Calculated properties

BaSrHf₂O₆ (space group Cmmm, #65)
functional: DFT (PBEsol)
formation energy: -3.47 eV per atom

TaSbO₅ (space group Amm2, #38), under uniaxial strain of -0.8% in the [010] direction
functional: DFT (PBEsol)
longest distance from O to its first shell of neighbours: 2.209 Å
mean transverse strain: 0.201 %

TiNbCu₂ (space group Pmm2, #25), under 2 GPa
functional: DFT (PBE)
lattice constant a: 2.720 Å
lattice constant b: 4.639 Å
lattice constant c: 4.662 Å
density: 7.562 g/cm³
mean distance to the nearest neighbour: 2.686 Å
shortest distance from Nb to its first shell of neighbours: 2.690 Å

cubic Ag2O (space group Pn-3m), +3.6% shear strain between [001] and [110]
functional: DFT (PBEsol)
remark: without LO-TO splitting
highest zone-center phonon: 568 cm⁻¹
observed: unstrained Ag2O (Pn-3m): highest zone-centre phonon 540 cm⁻¹ (powder, 300 K, far-infrared absorption)

ilmenite-type MnNiO₃, +1.6% biaxial strain parallel to (0001), zero out-of-plane strain
functional: PET-OMat-S (machine-learned potential)
energy relative to the unstrained cell: 6.428 meV/atom
mean in-plane stress, positive in tension: 6.266 GPa

full-Heusler Co₂MnGa, under uniaxial strain of +4.5% in the [110] direction
functional: DFT (PBEsol)
volume: 11.4 Å³ per atom

Ru3Co5 (space group Pmm2)
functional: DFT (PBEsol)
density of states within about 0.2 eV of the Fermi level: 1.144 states/eV per atom
spin polarisation near the Fermi level: -8.67 %
largest spin moment on one atom: 1.720 μB

Fe₂IrNi₅ (space group I4/mmm, #139), under 16 GPa
functional: revTPSS
computed band gap: 0.00 eV